First-principles data

formula & space group & method & remark & heat of formation [eV per atom] & observed \\
\hline
PbSiC$_2$ & R3m & MACE-MPA-0 (machine-learned potential) & - & 0.75 & - \\
α-GeSe & Pnma & PET-MAD-S 1.6 (machine-learned potential) & doubtful: it includes the strain energy of another functional's geometry & -0.18 & formation enthalpy -50.3 kJ/mol (298.15 K) \\
Lu$_2$AlGaB$_8$ & Amm2 & SevenNet-l3i5 (machine-learned potential) & - & -0.42 & - \\
Ca2TiGeN4 & I-4 & vdW-DF-C09 & - & -1.38 & - \\
TaW & Cmmm & AM05 & doubtful: it includes the strain energy of another functional's geometry & -0.05 & - \\
NaLiTa$_2$O$_6$ & R3 & DFT-LDA & - & -2.97 & - \\
HfV3Si4Ge4 & C222 & SevenNet-0 (machine-learned potential) & - & -0.33 & - \\
AgTe$_3$ & Im-3m & WC & doubtful: it includes the strain energy of another functional's geometry & -0.01 & - \\
Ni$_2$GeSi & Pmn2$_1$ & PET-OMat-S (machine-learned potential) & - & -0.38 & - \\
Pb$_5$SSe$_4$ & Immm & DFT (PBE) & - & -0.56 & - \\
TiAl & C2/m & DFT (PBEsol) & - & -0.36 & TiAl (P4/mmm): formation enthalpy -80.2 kJ/mol \\
PbZr3O8 & Cmmm & SevenNet-0+D3(BJ) (machine-learned potential) & - & -2.75 & - \\